Computed values

Q: What does r2SCAN meta-GGA give for ZrTi2Te (I-4)?
A: The shear modulus is 47 GPa and the Young's modulus is 124 GPa.

Q: What does r2SCAN meta-GGA give for Tb₂Mo₂C₃ (C2/m, no. 12)?
A: The shear modulus is 105 GPa and the Young's modulus is 259 GPa.

Task: estimate the r2SCAN+rVV10 result for ordered K₀.₅Na₁.₅Ga₂Te₃ (C2/m, no. 12).
Answer: shear modulus 15 GPa and Young's modulus 37 GPa

Q: What does r2SCAN meta-GGA give for KHoO₂ (R3̄m, no. 166)?
A: The shear modulus is 57 GPa and the Young's modulus is 143 GPa.

Task: estimate the r2SCAN meta-GGA result for NbSe₇F₄₈ (R3̄, no. 148).
Answer: shear modulus 3 GPa and Young's modulus 8 GPa

Task: estimate the r2SCAN+U result for PbMg₄Fe₃P₁₆O₄₈ (P1̄, no. 2).
Answer: shear modulus 38 GPa and Young's modulus 95 GPa

Task: estimate the r2SCAN meta-GGA result for CaAu₃Sn₂ (C2/m, no. 12).
Answer: shear modulus 16 GPa and Young's modulus 46 GPa

Q: What does r2SCAN+rVV10 give for Ca₂NiGe₂ (C2/m, no. 12)?
A: The shear modulus is 40 GPa and the Young's modulus is 100 GPa.

Q: What does r2SCAN+rVV10 give for In₂₆GaP₂₇ (F4̄3m, no. 216)?
A: The shear modulus is 34 GPa and the Young's modulus is 89 GPa.

Task: estimate the r2SCAN+rVV10 result for Ag₂HgGeTeS₃ (Cm, no. 8).
Answer: shear modulus 15 GPa and Young's modulus 40 GPa

Q: What does r2SCAN meta-GGA give for antiperovskite Mn₃RhN (Pm3̄m, no. 221)?
A: The shear modulus is 93 GPa and the Young's modulus is 233 GPa.

Task: estimate the r2SCAN meta-GGA result for Sn₂Te₃ (Pnma, no. 62).
Answer: shear modulus 8 GPa and Young's modulus 20 GPa

Q: What does r2SCAN meta-GGA give for TiZn (Fd3̄m, no. 227)?
A: The shear modulus is 43 GPa and the Young's modulus is 114 GPa.

In the lab, Mg3Bi2 (P-3m1) shows a shear modulus of 13.4 GPa (resonant ultrasound spectroscopy) and a Young's modulus of 36 GPa (by resonant ultrasound spectroscopy).
Q: What does r2SCAN meta-GGA give for Mg₃Bi₂ (Ia3̄, no. 206)?
A: The shear modulus is 18 GPa and the Young's modulus is 47 GPa.

Task: estimate the r2SCAN meta-GGA result for NiSb₃ (Im3̄, no. 204).
Answer: shear modulus 38 GPa and Young's modulus 99 GPa

Q: What does r2SCAN meta-GGA give for Cu₉Ag (C2/m, no. 12)?
A: The shear modulus is 50 GPa and the Young's modulus is 136 GPa.

Q: What does r2SCAN meta-GGA give for BeGa2SiN4 (I-4)?
A: The shear modulus is 145 GPa and the Young's modulus is 355 GPa.

Q: What does r2SCAN+rVV10 give for wurtzite-stannite Cu₂ZnSiSe₄?
A: The shear modulus is 31 GPa and the Young's modulus is 82 GPa.

Task: estimate the r2SCAN meta-GGA result for Cu₁₆Zn₇FeSn₈Se₂₄S₈ (P1, no. 1).
Answer: shear modulus 28 GPa and Young's modulus 73 GPa

Task: estimate the r2SCAN+rVV10 result for LiBiTe₂ (R3̄m, no. 166).
Answer: shear modulus 21 GPa and Young's modulus 52 GPa

Q: What does r2SCAN meta-GGA give for Ta₈Os (I4/mmm, no. 139)?
A: The shear modulus is 73 GPa and the Young's modulus is 198 GPa.

Task: estimate the r2SCAN meta-GGA result for Ca₃Mg₇Sn₄ (C2/m, no. 12).
Answer: shear modulus 28 GPa and Young's modulus 70 GPa

Task: estimate the r2SCAN+rVV10 result for Eu₂Y (P6₃/mmc, no. 194).
Answer: shear modulus 16 GPa and Young's modulus 40 GPa

In experiments on Ni2SiO4 (Fd-3m), the shear modulus is 106 GPa (spinel, single crystal, 298 K).
Task: estimate the r2SCAN+U+rVV10 result for Ni2SiO4 (Fd-3m).
Answer: shear modulus 111 GPa and Young's modulus 287 GPa

Task: estimate the r2SCAN meta-GGA result for Nb₂Te₂S (P2₁/m, no. 11).
Answer: shear modulus 37 GPa and Young's modulus 94 GPa

Task: estimate the r2SCAN meta-GGA result for Li4Zr3S8 (R-3m).
Answer: shear modulus 31 GPa and Young's modulus 77 GPa

Q: What does r2SCAN+rVV10 give for Er₄GeSe₃ (I4/mmm, no. 139)?
A: The shear modulus is 56 GPa and the Young's modulus is 138 GPa.

Task: estimate the r2SCAN meta-GGA result for Sr₂PdIn₃ (Cm, no. 8).
Answer: shear modulus 21 GPa and Young's modulus 56 GPa

Q: What does r2SCAN meta-GGA give for K₂CuNbSe₄ (Fddd, no. 70)?
A: The shear modulus is 9 GPa and the Young's modulus is 24 GPa.

Q: What does r2SCAN+rVV10 give for mackinawite (FeS) (P4/nmm)?
A: The shear modulus is 22 GPa and the Young's modulus is 54 GPa.

Q: What does r2SCAN meta-GGA give for CaIrAl4Si2 (P4/mmm)?
A: The shear modulus is 59 GPa and the Young's modulus is 148 GPa.

Task: estimate the r2SCAN meta-GGA result for Hf₆ON₂ (P3̄1m, no. 162).
Answer: shear modulus 110 GPa and Young's modulus 277 GPa